First-principles data

[TPSS] rhombohedral B5As2Sb3 (R3m): hole mass (harmonic mean over directions) = 0.226 m_e
[hybrid DFT (HSE06)] monoclinic SiO2 (C2/c), -1.5% (001) biaxial strain: calculated band gap = 7.38 eV; vs experiment: unstrained SiO2 (amorphous, fused silica): band gap 9.0 eV (298 K)
[DFT (PBEsol)] GaSe, sheet, +1.2% biaxial strain in its plane (remark: without LO-TO splitting): top optical phonon = 301 cm-1
[DFT (PBE)] trigonal TaWMoC3 (tantalum tungsten molybdenum carbide) (P3m1): density of states within about 0.2 eV of the Fermi level = 0.440 states/eV per atom
[DFT (PBEsol)] tetragonal Sc2ZnSi (scandium zinc silicide) (P4/mmm), external pressure of 1.5 GPa: calculated band gap = 0.00 eV
[DFT (r2SCAN)] ScBCO, sheet, in the unit cell of GaBCO (remark: doubtful): electron affinity = 4.53 eV
[AM05] HfZrO4 (P-4m2): volume = 11.1 Å³/atom
[DFT (PBEsol)] tetragonal AgLaNb2O7 (silver lanthanum niobium oxide) (I-4m2): density = 5.695 g/cm³, mean distance to the nearest neighbour = 2.027 Å, lattice constant a = 3.878 Å, lattice constant c = 21.11 Å, mean distance from the Ag site to its 4 nearest neighbours = 2.309 Å
[DFT (PBE)] FeCoB2 (Pmn21): density of states within about 0.2 eV of the Fermi level = 0.607 states/eV per atom, spin polarisation near the Fermi level = -67.43 %, largest spin moment on one atom = 1.168 μB
[DFT (PBEsol)] monoclinic ordered CdTe0.5Se0.5 (Cm): calculated band gap = 0.33 eV
[TPSS] tetragonal WGeSi (I4mm), -1% (001) biaxial strain: density of states within about 0.2 eV of the Fermi level = 0.150 states/eV per atom
[DFT (PBEsol)] half-Heusler TiFeTe: calculated smallest direct gap = 1.505 eV
[PBE+D3(BJ)] Hf3Zr2Se10 (P-3m1): lattice constant a = 3.728 Å, lattice constant c = 30.32 Å, density = 6.861 g/cm³, mean distance to the nearest neighbour = 2.676 Å, shortest distance from Se to its first shell of neighbours = 2.671 Å, longest distance from Se to its first shell of neighbours = 2.682 Å
[MACE-MPA-0 (machine-learned potential)] monoclinic TaNb3V2C3 (tantalum niobium vanadium carbide) (Cm): energy of formation = -0.50 eV/atom
[PBE+U] tetragonal Cs2RbMnF7 (cesium rubidium manganese fluoride) (P4/mbm): volume = 20.5 Å³/atom
[WC] monoclinic YTaO4 (yttrium tantalum oxide) (P21): calculated smallest direct gap = 3.320 eV; vs experiment: YTaO4 (C2/c): band gap 5.0 eV (transmittance)
[WC] SrPbRu2O6 (I-42m): net moment = 0.29 μB/atom
[DFT (r2SCAN)] RuNiAl2 (P4/mmm), -0.8% uniaxial strain along [001]: density of states within about 0.2 eV of the Fermi level = 0.325 states/eV per atom, mean Fermi velocity = 5.584 10⁵ m/s, energy relative to the unstrained cell = 0.696 meV/atom, uniaxial stress, positive in tension = -2.364 GPa
[hybrid DFT (HSE06)] rhombohedral ordered SnS0.5Se0.5 (R-3m), -1% (10-10) biaxial strain (remark: doubtful: the step to a band edge, which was taken from another method's bands, may not hold here): calculated band gap = 0.00 eV
[DFT (r2SCAN)] CuO (P63mc): elastic Debye temperature = 282.9 K; vs experiment: CuO (C2/c): Debye temperature 390 K (calorimetric, low-temperature heat capacity)
[EAM (force field)] B2 TiCo (Pm-3m): shear modulus (Hill average) = 29.98 GPa, Young's modulus (Hill average) = 83.46 GPa, elastic constant C11 = 132.5 GPa, elastic constant C12 = 127.2 GPa, elastic constant C44 = 87.63 GPa, Poisson's ratio (Hill average) = 0.392; vs experiment: shear modulus 54 GPa, Young's modulus 143 GPa, C11 203 GPa (rectangular parallelepiped resonance), C12 129 GPa (rectangular parallelepiped resonance), C44 68 GPa (rectangular parallelepiped resonance)
[HSE06@PBE] Pb3S2Se (I4/mmm), +0.5% uniaxial strain along [001]: calculated band gap = 0.74 eV
[DFT (PBE)] monoclinic ordered SnPtS3.5Se0.5 (Cm), uniaxial strain ε = -3% along [010]: volume = 23.0 Å³/atom
[WC] orthorhombic Nb3Mo2CN4 (Amm2), -0.75% (001) biaxial strain: density of states within about 0.2 eV of the Fermi level = 0.206 states/eV per atom, energy relative to the unstrained cell = 3.011 meV/atom, mean in-plane stress, positive in tension = -6.225 GPa